Computed values

1. RbPt2S2 (P-6m2): HSEsol net spin moment 0.0 μB/atom
2. Tl2SnTe2 (Cm), no spin: r²SCAN+rVV10 ρ 7.86 g cm⁻³, atomisation energy per atom 2.93 eV per atom
3. RbLu2F7 (Pmmn): r²SCAN+rVV10 net spin moment 0.0 μB/atom
4. AgAsS2 (Pc): GGA-PBE theoretical bandgap energy 0.2 eV [measured: AgAsS2 (C2/c): band gap 1.95 eV (powder, diffuse reflectance absorption edge)]
5. MgAgSb (P4/mmm): r²SCAN formation energy per atom -0.2 eV per atom
6. A7 P (R-3m): r²SCAN+rVV10 V/N 16 Å^3/atom [measured: P (Cmce): volume 19.03 Å³/atom (293 K, diffraction)]
7. double perovskite Ba2LuTaO6: an optimally tuned hybrid (PBE-based) optimally tuned short-range exact-exchange fraction 25.1 %, spread of the Wannier function used for tuning 1.45 Å²
8. GdMgAu2 (Fm-3m): r²SCAN net spin moment 0.0 μB/atom
9. Rb4ScCr2F12 (Imma): r²SCAN+U maximum local moment m_max 3.10 μ_B, magnetization 0.00 T, magnetic energy difference ΔE = E_other − E_FM (lowest-energy other order) -5 meV per magnetic atom
10. NaTiVO4 (P2_1): r²SCAN+U V/N 10 Å^3/atom
11. MnO(OH)2 (Cc): r²SCAN+U V/N 7 Å^3/atom
12. Tl4SiS4 (I-4): GGA-PBE ρ 6.14 g cm⁻³, energy relative to competing phases 23 meV atom⁻¹, atomisation energy per atom 3.28 eV per atom [measured: Tl4SiS4 (monoclinic): density 6.59 g/cm³ (calculated from lattice parameters, X-ray)]
13. Ra(N3)2 (C2/c), compare: mixture: LDA theoretical LDA band gap 3.28 eV
14. FeBO3 (Pnma): r²SCAN+U formation energy per atom -2.2 eV per atom
15. Ba2MnV2O7 (P-42_1m): r²SCAN V/N 17 Å^3/atom
16. LiB2 (P6/mmm): r²SCAN bulk modulus 105 GPa